DFT (PBEsol) gives monoclinic InAl2GaAsSb3 in Pm a wavenumber of the lowest-lying optical phonon at the Brillouin zone centre (negative if imaginary) of 31.00 1/cm. GW (G0W0@r²SCAN) gives rhombohedral BeHg2ZnTe4 in R3m (ε_biax = +1.2% in the (10-10) plane) a calculated VBM–CBM gap of 0.70 eV. MACE-MPA-0 (machine-learned potential) gives orthorhombic HfTeH2 in Pmn2_1 a wavenumber of the lowest-lying optical phonon at the Brillouin zone centre (negative if imaginary) of 52.08 1/cm. SCAN predicts that hexagonal Ta2HfB6 in P6/mmm has an E_form of -0.76 eV/atom. hybrid DFT (HSE06) predicts that rhombohedral ordered CdS0.25Se0.75 in R3m (+2% (0001) biaxial strain, out-of-plane dimension fixed) has a calculated VBM–CBM gap of 1.46 eV. PBEsol+DMFT predicts that tetragonal SrPd2Ge2 in I4/mmm has a largest lasting magnetic moment of any d shell in the paramagnetic regime of 0.000 μ_B, a largest instantaneous d-shell moment m_inst of 0.708 μ_B and a quasi-particle mass in units of the bare band mass of 1.012. PET-OMAD-S (machine-learned potential) predicts that alpha-WP2 (remark: without LO-TO splitting) has an ω_max(Γ) of 471 1/cm. Experimentally, it has a highest zone-centre phonon of 508 cm⁻¹ (single crystal, Raman scattering). PET-OMat-S (machine-learned potential) predicts that tetragonal GaBP2 in P-4m2 (ε_biax = +1.2% in the (110) plane) has a mean atomic volume of 16.1 A^3/atom. DFT (PBEsol) predicts that cubic ScIrCoGa in F-43m has a wavenumber of the lowest-lying optical phonon at the Brillouin zone centre (negative if imaginary) of 177.3 1/cm. hybrid DFT (HSE06) gives TaAu2 in P63/mmc a bulk modulus of 202 GPa. DFT (PBEsol) predicts that vacancy-ordered double perovskite Rb2PtBr6 in Fm-3m has a calculated VBM–CBM gap of 1.07 eV. evGW@r²SCAN gives tetragonal CsKRb2Mg4P4 in I4mm (+2% (100) biaxial strain, out-of-plane dimension fixed) a calculated minimum direct band gap of 2.725 eV.